DFT results

| compound | symmetry | expt. | theory | ΔHf [eV per atom] |
|---|---|---|---|---|
| La2Sn2O7 | Fd-3m | formation enthalpy = -3091 kJ/mol (drop solution calorimetry with the oxides' enthalpies) | r2SCAN | -2.82 |
| pyrite-type MgSe2 | Pa-3 | - | r2SCAN+rVV10 | -1.00 |
| RbSnTe3 | P-1 | - | r2SCAN+rVV10 | -0.55 |
| SiS | Cmc21 | - | rev-vdW-DF2 | -0.44 |
| MgHg2Te3 | Cc | - | r2SCANh | -0.52 |
| YCu4Si2 | Cmmm | - | r2SCAN | -0.42 |
| LaNi5H7 | Cmc2_1 | - | r2SCAN | -0.25 |
| Ca3Au2Bi2 | Cmmm | - | r2SCAN | -0.86 |
| CaLaCrVO6 | Pc | - | r2SCAN+U | -3.06 |
| Sc12MgNi6 | Im-3 | - | r2SCAN | -0.27 |
| orthorhombic yttrium tungstate | Pbcn | formation enthalpy = -4740 kJ/mol | HSE06 | -2.72 |
| MgCd2O3 | Cmc2_1 | - | HSEsol | -1.62 |
| B27 iron monoboride | - | formation enthalpy = -71.13 kJ/mol, or -0.3686 eV/atom (298 K) | r2SCAN | -0.25 |
| chalcopyrite zinc germanium arsenide | - | formation enthalpy = -73.2 kJ/mol, or -0.19 eV/atom | r2SCAN | -0.23 |
| CsYHgSe3 | Cmcm | - | r2SCAN+rVV10 | -1.46 |
| potassium magnesium carbonate | R-3m | - | optB86b-vdW | -2.05 |
| SrMnAsF | P4/nmm | - | r2SCAN | -2.23 |
| Sr2Ag5Cd5 | Pmmm | - | r2SCAN | -0.24 |
| Zn3BeS4 | R3m | - | B3LYP | -1.05 |
| Y2Ni | C2/m | - | r2SCAN | -0.25 |
| YTi2O5 | Pmn2_1 | - | r2SCAN+U | -3.44 |
| sodium triniobate | Pmmn | - | r2SCAN | -2.82 |
| galaxite (manganese aluminum oxide) | - | formation enthalpy = -2100 kJ/mol, or -3.1098 eV/atom (298 K) | r2SCAN+U | -3.02 |
| CaHf2Ir3 | P4/mmm | - | OFR2 | -0.82 |